{"compound": "Ir2Pd", "space_group": "Immm, no. 71", "method": "DFT (r2SCAN)", "volume per atom [Å3/atom]": 14}
{"compound": "CdBeSe2", "space_group": "Pna21, no. 33", "method": "r2SCAN+rVV10", "volume per atom [Å3/atom]": 22}
{"compound": "Sn11ReO24", "space_group": "Pmmm, no. 47", "method": "HSEsol", "volume per atom [Å3/atom]": 12}
{"compound": "Ca3HgFe12Ti16O48", "space_group": "R3, no. 146", "method": "r2SCAN+U", "volume per atom [Å3/atom]": 10}
{"compound": "KYTe2", "space_group": "R-3m, no. 166", "method": "r2SCAN+rVV10", "volume per atom [Å3/atom]": 35}
{"compound": "Mg2Si5N8", "space_group": "Cc, no. 9", "method": "DFT (r2SCAN)", "volume per atom [Å3/atom]": 11}
{"compound": "Sn11RuO24", "space_group": "Pmmm, no. 47", "method": "HSEsol", "volume per atom [Å3/atom]": 12}
{"compound": "ZrTi7O16", "space_group": "Immm", "method": "r2SCANh", "volume per atom [Å3/atom]": 11}
{"compound": "Er6CoTe2", "space_group": "Amm2, no. 38", "method": "r2SCAN+rVV10", "volume per atom [Å3/atom]": 25}
{"compound": "Lu15Bi16ReO48", "space_group": "P1, no. 1", "method": "DFT (r2SCAN)", "volume per atom [Å3/atom]": 15}
{"compound": "LaTa(PO4)2(SO4)", "space_group": "Cc, no. 9", "method": "hybrid DFT (HSE06)", "volume per atom [Å3/atom]": 16}
{"compound": "ScRhAl5", "space_group": "P4/mmm, no. 123", "method": "MS2", "volume per atom [Å3/atom]": 17}
{"compound": "Y4Bi8Ta3SbO28", "space_group": "P2/m, no. 10", "method": "r2SCANh", "volume per atom [Å3/atom]": 14}
{"compound": "Bi7TaSb24Se48", "space_group": "Cm, no. 8", "method": "r2SCAN+rVV10", "volume per atom [Å3/atom]": 28}
{"compound": "AcHgBi2", "space_group": "P4/mmm, no. 123", "method": "r2SCAN+rVV10", "volume per atom [Å3/atom]": 31}
{"compound": "sodium thioarsenite (Na3AsS3)", "space_group": "P213, no. 198", "method": "r2SCAN+rVV10", "volume per atom [Å3/atom]": 22, "measured": "volume 22.45 Å³/atom (diffraction)"}
{"compound": "Ca2BiO2(AsO4)", "space_group": "Cmc21, no. 36", "method": "DFT (r2SCAN)", "volume per atom [Å3/atom]": 15, "measured": "volume 14.75 Å³/atom (diffraction)"}
{"compound": "WMn2B4", "space_group": "Immm, no. 71", "method": "DFT (r2SCAN)", "volume per atom [Å3/atom]": 9}
{"compound": "BiCu3S3", "space_group": "P212121", "method": "DFT (r2SCAN)", "volume per atom [Å3/atom]": 19, "measured": "volume 19.26 Å³/atom (diffraction)"}
{"compound": "Ca4AsI5", "space_group": "C2/m, no. 12", "method": "hybrid DFT (HSE06)", "volume per atom [Å3/atom]": 37}
{"compound": "TiWTc2", "space_group": "Fm-3m", "method": "DFT (r2SCAN)", "volume per atom [Å3/atom]": 15}
{"compound": "LaNbN2", "space_group": "Pnma", "method": "DFT (r2SCAN)", "volume per atom [Å3/atom]": 14}
{"compound": "SrGaGeH", "space_group": "P3m1, no. 156", "method": "DFT (r2SCAN)", "volume per atom [Å3/atom]": 19}
{"compound": "ordered AgGa0.5Al0.5Te2", "space_group": "I-4, no. 82", "method": "r2SCAN+rVV10", "volume per atom [Å3/atom]": 30}
{"compound": "Tb3GaO6", "space_group": "Cmc21", "method": "hybrid DFT (HSE06)", "volume per atom [Å3/atom]": 13, "measured": "volume 13.64 Å³/atom (diffraction)"}
{"compound": "Sr4CoTaO8", "space_group": "Cmmm, no. 65", "method": "r2SCAN+U", "volume per atom [Å3/atom]": 13}
{"compound": "Zr2AlSi2", "space_group": "Immm, no. 71", "method": "DFT (r2SCAN)", "volume per atom [Å3/atom]": 17}
{"compound": "MgNbPt2", "space_group": "Fm-3m, no. 225", "method": "DFT (r2SCAN)", "volume per atom [Å3/atom]": 16}
{"compound": "CeAsS", "space_group": "Pnma, no. 62", "method": "r2SCAN+rVV10", "volume per atom [Å3/atom]": 23}
{"compound": "ordered Mg0.75Zn0.25FeP4O12", "space_group": "P2, no. 3", "method": "r2SCAN+U", "volume per atom [Å3/atom]": 12}
{"compound": "Mg2CdTeSe2", "space_group": "Cmc21, no. 36", "method": "r2SCAN+rVV10", "volume per atom [Å3/atom]": 29}
{"compound": "ScSbS3", "space_group": "R3m", "method": "optB86b-vdW", "volume per atom [Å3/atom]": 23}